hybrid DFT (HSE06) gives an ultrathin sheet of BSb (+3.6% biaxial strain in its plane) an electron affinity of 4.2 eV.

HSEsol predicts that an ultrathin sheet of Sc₂Ge₂S₅ has an ionization energy of 6.4 eV.

DFT (PBE) gives NaVS2 (P-3m1) a volume of 18 Å³ per atom. As measured, NaVS2 (R3m) has a volume of 16.98 Å³/atom (diffraction).

DFT (PBE) predicts that RuVO4 (P-421m) has a density of states within about 0.4 eV of the Fermi level of 0.461 states/eV per atom.

PET-MAD-S 1.6+D3(BJ) (machine-learned potential) predicts that ordered In₀.₇₅Ga₀.₂₅Se₀.₇₅S₀.₂₅ (P3m1, no. 156) (-1.5% biaxial strain in the (0001) plane) has a volume of 27 Å³ per atom.

DFT (PBEsol) gives HfZrN2 (P4/mmm) (on the lattice of HfTiN2) a density of states within about 0.2 eV of the Fermi level of 0.282 states/eV per atom and a mean Fermi velocity of 10.78 10⁵ m/s.

DFT (PBE) gives beta-Y₂Si₂O₇ (+1.5% uniaxial strain along [010]) a lattice constant a of 6.901 Å, a lattice constant b of 9.201 Å, a lattice constant c of 4.751 Å, a density of 3.899 g/cm³, a mean distance to the nearest neighbour of 1.758 Å and a shortest distance from Y to its first shell of neighbours of 2.266 Å. In experiments on Y2Si2O7 (C2/m), a = 6.873, b = 8.97, c = 4.718 Å (298 K, on the paper's own axes). In experiments on unstrained Y2Si2O7 (β, C2/m), the density is 4.02 g/cm³ (theoretical (X-ray) density).

DFT (PBE) gives Ba₃SrNb₂O₉ (barium strontium niobium oxide) (P3̄m1, no. 164) (-1.5% biaxial strain in the (0001) plane) (remark: doubtful) a hole mass (harmonic mean over directions) of 1.721 m_e.

DFT (PBE) gives rock-salt PbTe (Fm-3m) (-2.4% uniaxial strain along [001]) a calculated band gap of 0.8 eV. Experiment gives unstrained PbTe (cubic, Fm-3m) a band gap of 0.31 eV (298 K).

DFT (PBEsol) gives a sheet of CuO (remark: doubtful: a missing or small moment may come from starting with too little spin, or none) a density of states within about 0.2 eV of the Fermi level of 0.454 states/eV per atom.

AM05 gives YTaO₄ (yttrium tantalum oxide) (P2₁/c, no. 14) a calculated smallest direct gap of 2.722 eV. When YTaO4 (C2/c) is measured, the band gap is 5.0 eV (transmittance).

B3LYP predicts that ordered Sc₀.₅In₀.₅N (P3m1, no. 156) (+0.75% biaxial strain in the (0001) plane) has a calculated smallest direct gap of 2.926 eV.

DFT (r2SCAN) gives Li2BrCl (R-3m) an energy relative to the P4/mmm order of -5.541 meV/atom.

DFT (PBEsol) predicts that GdCo₃B₂ (gadolinium cobalt boride) (P6/mmm, no. 191) (+3% uniaxial strain along [0001], other dimensions held) has a density of states within about 0.2 eV of the Fermi level of 0.620 states/eV per atom, a spin polarisation near the Fermi level of 2.69 %, a largest spin moment on one atom of 6.795 μB and a uniaxial stress, positive in tension of 8.989 GPa.

DFT (PBEsol) gives ordered CoGe₀.₂₅Si₀.₇₅ (R3, no. 146) a lattice constant a of 6.271 Å, a lattice constant c of 7.733 Å, a density of 7.427 g/cm³ and a mean distance to the nearest neighbour of 2.320 Å.

DFT (PBEsol) predicts that Sc₂TiO₅ (scandium titanium oxide) (Cmc2₁, no. 36) has a formation energy of -3.5 eV per atom.

PBE+D3(BJ) gives ordered MoS₀.₇₅Te₁.₂₅ (Pm, no. 6) a lattice constant a of 5.769 Å, a lattice constant b of 3.354 Å, a lattice constant c of 13.52 Å, a density of 7.100 g/cm³, a mean distance to the nearest neighbour of 2.528 Å and a β of the conventional cell of 92.05 °.

hybrid DFT (HSE06) gives Ba2YPaO6 (Fm-3m) a calculated smallest direct gap of 5.597 eV.

SevenNet-l3i5 (machine-learned potential) predicts that ordered InGa₀.₅Al₀.₅O₃ (R3, no. 146) (+1.2% biaxial strain in the (0001) plane) has an energy relative to the unstrained cell of 3.797 meV/atom and a mean in-plane stress, positive in tension of 4.449 GPa.

PET-MAD-S 1.6 (machine-learned potential) predicts that wurtzite ZnSe (P63mc) (+2% biaxial strain in the (0001) plane) has a volume of 23 Å³ per atom. Experimentally, unstrained ZnSe (P63mc) has a volume of 22.39 Å³/atom (diffraction).

hybrid DFT (HSE06) gives an ultrathin sheet of As₂Te₃ (+1.5% uniaxial strain along a shortest lattice vector) an ionization energy of 5.1 eV.

PBE+U gives ordered PbHf₀.₅Ti₀.₅O₃ (P4mm, no. 99) an electron effective mass of 0.32 electron masses.

DFT (r2SCAN) gives an ultrathin sheet of GaTe (gallium telluride) (+6% uniaxial strain in its plane, at right angles to a shortest lattice vector, other dimensions held) a hole mass (harmonic mean over directions) of 1.257 m_e, an energy relative to the unstrained cell of 23.64 meV/atom and a uniaxial stress, positive in tension of 3.426 N/m.

PBE+D3(BJ) predicts that VPt₂Se₄Te₂ (C2/m, no. 12) (+1.6% uniaxial strain along [010]) has a magnetic moment of 0.2 μB per atom.

DFT (PBEsol) gives cinnabar-type HgTe (-1% biaxial strain in the (0001) plane) an energy relative to the unstrained cell of 0.821 meV/atom and a mean in-plane stress, positive in tension of -0.531 GPa.

DFT (PBEsol) gives Hf₂ZrSn₃N₈ (hafnium zirconium tin nitride) (P1, no. 1) a calculated smallest direct gap of 1.178 eV.

DFT (PBEsol) predicts that TiO₂ (titanium oxide) (P3₂21, no. 154) has a lattice constant a of 5.712 Å, a lattice constant c of 6.274 Å, a density of 2.244 g/cm³, a mean distance to the nearest neighbour of 1.808 Å, a shortest distance from Ti to its first shell of neighbours of 1.808 Å and a longest distance from Ti to its first shell of neighbours of 1.808 Å. Measurements on TiO2 (rutile, P42/mnm) find a density of 4.26 g/cm³ (white pigment).

DFT (PBE) gives intermetallic PtAgCu₃ (R3m, no. 160) a formation energy of 0.0 eV per atom.

SevenNet-0 (machine-learned potential) gives ordered K₀.₅Li₀.₅NbO₃ (R32, no. 155) (at 16 GPa) a volume of 11 Å³ per atom.

PBE+D3(BJ) predicts that SnZnO2 (Cm) has a lattice constant a of 14.03 Å, a lattice constant b of 5.412 Å, a lattice constant c of 5.209 Å, a density of 5.498 g/cm³, a mean distance to the nearest neighbour of 2.097 Å and a β of the conventional cell of 98.02 °.

PET-OMat-S+D3(BJ) (machine-learned potential) predicts that TiSiC2 (P63mc) (remark: without LO-TO splitting) has a highest zone-center phonon of 801 cm⁻¹.

WC gives ordered Ta₀.₅Nb₀.₅P₂ (Cm, no. 8) (+3.6% uniaxial strain along [100]) an energy relative to the unstrained cell of 21.25 meV/atom and a uniaxial stress, positive in tension of 11.56 GPa.